DFT results

calcium fluoride (CaF2) (space group No. 139), neutral H interstitial (H_i), under +1.5% of biaxial strain in the (001) plane, 24-atom cell | r2SCAN | total magnetic moment per cell 1 Bohr magnetons | largest local magnetic moment (spin contribution) 0.379 Bohr magnetons
nickel monoaluminide (NiAl) (space group No. 166), (10-10) slab, 3.9 Å film | EAM (force field) | E_surf 1.85 J m-2
AlBiO3 (space group No. 148) | PBEsol | formation energy per atom -2.12 eV atom⁻¹
cubic indium(III) nitride | AM05 | average volume per atom 15.5 Å3/atom; vs measured: InN (P63mc): volume = 15.39 Å³/atom (diffraction)
LiFeSSe (space group No. 156) | r2SCAN | density of electronic states g(E) within roughly 0.2 eV on either side of the Fermi level 0.571 states/eV per atom | Fermi-surface average of vF 3.704 10⁵ m/s
barium aluminum tantalate (Ba2AlTaO6) (space group No. 225) | revPBE | average volume per atom 13.2 Å3/atom
chromium trifluoride (CrF3) (space group No. 167) | PBEsol | formation energy per atom -2.61 eV atom⁻¹; vs measured: formation enthalpy = -1147 kJ/mol (298.15 K, critical assessment of measured equilibria)
ScInO3 (space group No. 148) | PBEsol | formation energy per atom -2.63 eV atom⁻¹